## alpha-trisilicon tetranitride, -1.5% axial strain in the [112̄0] direction
DFT (PBEsol) results
volume: 10 Å³/atom
measured: unstrained Si3N4 (P31c): volume 10.49 Å³/atom (diffraction)